DFT results

Crystal  Space group  Case  Method  V/N [Å^3/atom]  experiment
As3 Cr1 S2 Se6  C2/m, #12  -  rev-vdW-DF2  22  -
Cu1 Pt1  C2, #5  (100) biaxial strain, ε = -2.4%  DFT-PBEsol  13  -
Be1 F4 Na2  I-42m, #121  -  SevenNet-0 (machine-learned potential)  13  Be1 F4 Na2 (P21/c): volume = 12.51 Å³/atom (diffraction)
Hf1 Se4 Sn1  P-1, #2  P-1-ordered, unlike-pair fraction 50%  r²SCAN+D3(BJ)  26  -
C10H4F3NO2S  P21/c  at 4 GPa  HSE06+D3(BJ)  9  C10H4F3NO2S (P21/c) at ambient pressure: volume = 11.35 Å³/atom (120 K, diffraction)
rhombohedral LaFeO3  R-3c  -1% uniaxial strain along [11-20]  DFT-r2SCAN  12  unstrained LaFeO3 (Pnma): volume = 12.10 Å³/atom (50 K, diffraction)
C12H12Br4CuN2  P-1, #2  under 8 GPa  rVV10  10  C12H12Br4CuN2 (P-1) at ambient pressure: volume = 12.62 Å³/atom (120 K, diffraction)
C5H6N2O4  P-1  +2% biaxial strain in the (010) plane  rVV10  10  unstrained C5H6N2O4 (P-1): volume = 9.88 Å³/atom (293 K, diffraction)
X2-Y2SiO5  -  (001) biaxial strain, ε = +2%  DFT-r2SCAN  14  unstrained Y2SiO5 (C2/c): volume = 13.32 Å³/atom (diffraction)
Mo1 O4 Zn2  C2/c, #15  [010] axis strained uniaxially by -1.2%  DFT-r2SCAN  13  -
ScCo2Ga2  I4/mmm  -  DFT-r2SCAN  15  -
C3 N2 Nb1 Zr4  R-3m, #166  -  DFT-r2SCAN  12  -
Ag1 Li1 O4 S1  I-4, #82  -  vdW-DF  15  -
Pd1 Te1  P63mc, #186  -  DFT-PBEsol  25  Pd1 Te1 (P63/mmc): volume = 21.17 Å³/atom (diffraction)
Cd2 Hg1 Se1 Te3 Zn1  Pmm2, #25  -  DFT-r2SCAN  32  -
CdZnS2  Pna21  -  DFT-PBEsol  22  -
Al2 Ru1  I4/mmm, #139  (100) biaxial strain, ε = +1.5%  SCAN  14  -
Zn2InSb2  I4/mmm  +2.4% biaxial strain in the (110) plane  r²SCAN+SOC  26  -
Ba2 Sb2 Sr1  P-3m1, #164  -  DFT-r2SCAN  43  -
ordered In0.75Ga0.25S  Cm, #8  (100) biaxial strain, ε = +2%  PET-OMat-S+D3(BJ) (machine-learned potential)  26  -
H6 Li2 Pt1  Fm-3m, #225  [110] axis strained uniaxially by +2%  DFT-HSE06  8  -
MnN  I4/mmm  -1% biaxial strain in the (100) plane  DFT-r2SCAN  9  -
Cu1 Ga1 Hg2 S4  Ama2, #40  -  SevenNet-l3i5 (machine-learned potential)  23  -
MnP-type MoAs  Pnma  -  DFT-HSE06  16  -